DFT results

At the r2SCAN+rVV10 level, AuGaI₂Br₂ (P1, #1) shows a cell volume per atom of 35.3 Å3/atom. At the r2SCAN+rVV10 level, LiHgSI (Pmma, #51) shows a cell volume per atom of 28.2 Å3/atom. As measured, Fe3Ga (Pm-3m) has a volume of 12.45 Å³/atom (diffraction). According to r²SCAN, L12 Fe₃Ga has a cell volume per atom of 12.1 Å3/atom. According to r2SCAN+rVV10, a disordered solid solution of In₃TeSe₃ (R-3m, #166) has a cell volume per atom of 26.8 Å3/atom. In the lab, WSF4 (Pca21) shows a volume of 18.40 Å³/atom (diffraction). At the r2SCAN+rVV10 level, WSF₄ (Pca2₁, #29) shows a cell volume per atom of 17.2 Å3/atom. At the r²SCAN level, Ge₃SiO₈ (P3₂21, #154) shows a cell volume per atom of 13.3 Å3/atom. According to r²SCAN, a disordered solid solution of Pd₀.₇₄₆Cu₀.₂₅₄ (Fm-3m, #225) has a cell volume per atom of 14.1 Å3/atom. According to r²SCAN, LaYO₃ (Ibca, #73) has a cell volume per atom of 16.6 Å3/atom. In experiments on IrTe2 (C2), the volume is 23.77 Å³/atom (100 K, diffraction). According to r2SCAN+rVV10, low-temperature triclinic IrTe₂ has a cell volume per atom of 24.3 Å3/atom. As measured, Y3Al5O12 (Ia-3d) has a volume of 10.82 Å³/atom (296 K, diffraction). According to r²SCAN, Y₃Al₅O₁₂ garnet has a cell volume per atom of 10.8 Å3/atom. At the r²SCAN level, a disordered solid solution of CuAl₀.₅In₀.₅S₂ (I-42d, #122) shows a cell volume per atom of 19.7 Å3/atom. According to r²SCAN, a disordered solid solution of Fe₀.₇₅Cd₀.₂₅Pt (P4/mmm, #123) has a cell volume per atom of 14.8 Å3/atom. According to r²SCAN, ZnNi₂O₄ (I4₁/a, #88) has a cell volume per atom of 9.8 Å3/atom. At the r²SCAN level, a disordered solid solution of Mn₀.₇₅Rh₀.₂₅Sn₂ (I4/mcm, #140) shows a cell volume per atom of 20.7 Å3/atom. According to r²SCAN, a disordered solid solution of Mg₀.₈₇₅Cr₀.₁₂₅S (Fm-3m, #225) has a cell volume per atom of 17.5 Å3/atom. At the r²SCAN level, a disordered solid solution of SrZr₀.₂₅Sn₀.₇₅O₃ (Pnma, #62) shows a cell volume per atom of 13.4 Å3/atom. According to r²SCAN, a disordered solid solution of YMgZn₀.₇₆₂Al₀.₂₃₈ (P-62m, #189) has a cell volume per atom of 22.9 Å3/atom. At the r2SCAN+rVV10 level, Cs₃Tb₂DyS₆ (C2/m, #12) shows a cell volume per atom of 28.7 Å3/atom. According to r²SCAN, a disordered solid solution of Ti₃Ga₀.₂₅Ge₀.₇₅C₂ (P6₃/mmc, #194) has a cell volume per atom of 12.3 Å3/atom. At the r2SCAN+rVV10 level, K₂AgSbCl₈ (P-1, #2) shows a cell volume per atom of 27.5 Å3/atom. According to r2SCAN+U, a disordered solid solution of ZnVCrO₄ (I4₁/a, #88) has a cell volume per atom of 10.5 Å3/atom. At the r2SCAN+U level, a disordered solid solution of Lu₀.₂₅Y₀.₇₅VO₃ (Pnma, #62) shows a cell volume per atom of 11.2 Å3/atom. At the r²SCAN level, a random alloy of Zr2Co0.75Ir0.25 (I4/mcm) shows a cell volume per atom of 19.1 Å3/atom. According to r²SCAN, Sr2ZnTeO6 (C2/m) has a cell volume per atom of 12.6 Å3/atom.